According to MACE-MPA-0 (machine-learned potential), rhombohedral Al3Ga5P4As4 (R3m) has a frequency of the lowest Γ-point optical mode (negative values denote imaginary frequencies) of 34.07 1/cm.

In experiments on FeCo (Pm-3m), the volume is 11.66 Å³/atom (diffraction). According to BLYP, alpha′-FeCo has a volume of 12.1 Å3/atom.

Experimentally, TiSrO3 (Pm-3m) has a volume of 11.91 Å³/atom (diffraction). At the MACE-MPA-0 (machine-learned potential) level, cubic perovskite TiSrO3 (started as Pm-3m) shows a volume of 12.3 Å3/atom.

At the PBE+D3(BJ) level, InGaAlAs3 (P3m1) shows a volume of 24.8 Å3/atom.

According to PBEsol+D3(BJ)-ATM, tetragonal NbRuSr2O6 (I4/m) (+1.5% biaxial strain in the (001) plane) has a volume of 12.4 Å3/atom.

At the r2SCAN level, monoclinic SnZrPbSrO6 (Pm) (on the lattice of SrPbZrTiO6) shows a calculated band gap of 3.52 eV.

At the PBE level, trigonal PbGeSe3 (P3m1) (+3% biaxial strain in the (0001) plane) shows a calculated band gap of 0.00 eV.

At the BKS (force field) level, tetragonal SiO2 (I4_1/amd) (-2.4% uniaxial strain along [100], other dimensions held) shows a strain energy of 10.90 meV per atom and a longitudinal stress in uniaxial tension (+) or compression (−) of -18.46 GPa.

At the PBE level, monoclinic Al3YN4 (C2/m) shows a m_e* of 0.49 m₀.

According to PBEsol, tetragonal PtBaSi3 (I4mm) has a frequency of the lowest Γ-point optical mode (negative values denote imaginary frequencies) of 117.2 1/cm.

According to r2SCAN, rhombohedral Al3Ga2PSb4 (R3m) has a lattice constant a of 4.259 Å, a unit-cell parameter c of 52.20 Å, a density ρ of 4.486 g/cc, a mean nearest-neighbour (NN) spacing of 2.571 Å, a d_min(Ga–first shell) of 2.624 Å and a longest Ga–neighbour distance in the first coordination sphere of 2.648 Å.

At the PBE level, Co3InN (Pm-3m) (+2% uniaxial strain along [111]) shows a N(E) within ~0.2 eV of E_F of 0.584 states/eV per atom, a degree of spin polarisation around E_F of -41.45 %, a highest spin moment of any atom of 0.974 μ_B, a strain energy of 3.078 meV per atom and a longitudinal stress in uniaxial tension (+) or compression (−) of 4.564 GPa.

At the LDA level, rhombohedral SbB5N6 (R32) (on the lattice of AlB5N6) (remark: doubtful) shows a N(E) within ~0.4 eV of E_F of 0.382 states/eV per atom.

At the PET-OMat-S (machine-learned potential) level, hexagonal V2CuAuSe4 (P-6m2) shows a B_0 of 67 GPa.

At the GW (G₀W₀@PBE) level, Sc2YAlO6 (R3) shows a calculated band gap of 6.59 eV.

At the WC level, wurtzite CdO (+2% biaxial strain in the (0001) plane) shows a strain energy of 2.376 meV per atom and an average in-plane normal stress (+ tensile, − compressive) of 0.773 GPa.

According to PBEsol, monoclinic GaScY6N8 (P2/m) (+1.2% biaxial strain in the (001) plane) (remark: doubtful: the gap is so narrow that the bands may be inverted) has a m_e* of 0.19 m₀.

At the PBE level, cubic Au (Fm-3m) (at 6 GPa) shows a N(E) within ~0.2 eV of E_F of 0.267 states/eV per atom and an average v_F of 14.06 10⁵ m/s.

At the PBEsol+U level, trigonal BeCd3S2Se2 (P3m1) shows a directionally averaged hole effective mass (harmonic mean) of 0.364 m₀.

At the PBEsol level, GeSiO4 (Cc) (+2% biaxial strain in the (100) plane) (remark: doubtful) shows a directionally averaged hole effective mass (harmonic mean) of 5.609 m₀.

At the PBEsol level, tetragonal Bi2VK3O9 (P4/mmm) shows a density ρ of 5.917 g/cc, a mean nearest-neighbour (NN) spacing of 2.153 Å, a lattice constant a of 4.097 Å, a unit-cell parameter c of 12.21 Å and a mean V-site bond distance (CN = 6) of 1.960 Å.

At the PET-OMAD-S (machine-learned potential) level, rhombohedral NbTaK2O6 (R3m) shows a volume of 12.7 Å3/atom.

Experimentally, unstrained FeF2 (P42/mnm) has a volume of 12.16 Å³/atom (diffraction). According to PBE, rutile FeF2 (P42/mnm) (+0.5% uniaxial strain along [001]) has a volume of 12.5 Å3/atom.

According to Stillinger-Weber (force field), trigonal Zn2SSe (P3m1) (+0.5% biaxial strain in the (0001) plane) has a strain energy of 0.432 meV per atom and an average in-plane normal stress (+ tensile, − compressive) of 0.654 GPa.

According to PET-OMat-S (machine-learned potential), orthorhombic AlGa2AsSb2 (Imm2) (remark: without LO-TO splitting) has an ω_max(Γ) of 312 1/cm.

According to PBE+U, monoclinic NiV3Li3O8 (C2) has a volume of 9.9 Å3/atom.

According to PBEsol, MoTi (Pm-3m) (on the lattice of NbTi) has a B_0 of 129 GPa.

At the WC level, L12 Fe3Ni (Pm-3m) (-0.5% uniaxial strain along [001]) shows a N(E) within ~0.2 eV of E_F of 1.430 states/eV per atom, an average v_F of 2.562 10⁵ m/s, a degree of spin polarisation around E_F of 22.42 % and a highest spin moment of any atom of 1.765 μ_B.

According to PBE, tetragonal Nb2LuLaO8 (I-4) has a volume of 13.3 Å3/atom.

At the GFN1-xTB (tight binding) level, hexagonal InN (-1.5% uniaxial strain along [0001]) shows a frequency of the lowest Γ-point optical mode (negative values denote imaginary frequencies) of 66.81 1/cm.

According to LDA, rhombohedral Ge3Si3N8 (R3) (+0.8% biaxial strain in the (0001) plane) has a directionally averaged hole effective mass (harmonic mean) of 1.379 m₀, a strain energy of 1.855 meV per atom and an average in-plane normal stress (+ tensile, − compressive) of 4.185 GPa.

At the PBE level, rhombohedral MoW3O12 (R-3) (-1% biaxial strain in the (11-20) plane) (remark: doubtful) shows a directionally averaged hole effective mass (harmonic mean) of 1.881 m₀.